Simulation summary

| Compound | Symmetry | System | Theory | Remark | Result | measured |
|---|---|---|---|---|---|---|
| RbK2TlBr4 (rubidium potassium thallium bromide) | P2/m, no. 10 | using the RbK2TlCl4 cell parameters | GGA-PBEsol | without LO-TO splitting | highest optical phonon frequency at Γ 163 1/cm | - |
| ordered Mg0.5Cd0.25Hg0.25Te | Pm, no. 6 | - | SevenNet-0 (machine-learned potential) | - | min. optical phonon freq. at Γ (imag. as negative) 21.76 1/cm | - |
| ordered K0.5Rb0.5HI2 | I422, no. 97 | - | r²SCAN | - | direction-averaged hole mass mh (harmonic mean) 0.842 m0; Γ-point frequency of the computational cell's topmost phonon branch 754.9 1/cm; energy of mixing ΔE_mix (reference states: RbHI2 and KHI2, both in space group I4/mcm) 2.236 meV/atom | - |
| In4Se3S | R3m | -0.5% uniaxial strain along [11-20] | r²SCAN+D3(BJ) | - | strain-induced change in total energy 0.140 meV/atom; σ (uniaxial, tension positive) -0.315 GPa | - |
| MgSnSiO5 | Cc, no. 9 | - | MACE-MPA-0 (machine-learned potential) | - | bulk modulus K 117 GPa | - |
| rhombohedral Ba2BiTaO6 | - | at 15 gigapascals | HSE | - | calculated energy gap 3.3 eV | Ba2BiTaO6 (R-3): band gap = 3.2 eV (film, 40 nm, optical absorption) |
| intermetallic Zr8In | I4/mmm, no. 139 | - | PET-OMat-S (machine-learned potential) | without LO-TO splitting | highest optical phonon frequency at Γ 180 1/cm | - |
| intermetallic TiPd2 | I4/mmm, no. 139 | +1% uniaxial deformation along [100] | EAM (force field) | - | strain-induced change in total energy 0.022 meV/atom; σ (uniaxial, tension positive) 0.055 GPa | - |